Computed values

| formula | space group | case | theory | remark | result | experiment |
|---|---|---|---|---|---|---|
| Pb₃Si₅ | Amm2 | [001]–[010] shear strain: +2.4% | AM05 | - | computed band gap 0.00 eV | - |
| InAlAsSb | P3m1 | on the lattice of InAlPSb | DFT (PBEsol) | - | elastic constant C44 19.67 GPa; Poisson's ratio (Hill average) 0.333; longitudinal speed of sound in a polycrystal 4.473 km/s; transverse speed of sound in a polycrystal 2.239 km/s; elastic Debye temperature 248.6 K | - |
| SiC | P6₃/mmc | - | non-SCC DFTB (tight binding) | - | volume 11.5 Å³ per atom | SiC (R3m): volume = 10.35 Å³/atom (diffraction) |
| BaHfN2 | R3m | +1.2% biaxial strain in the (0001) plane | DFT (PBEsol) | without LO-TO splitting | highest zone-center phonon 787 cm⁻¹ | - |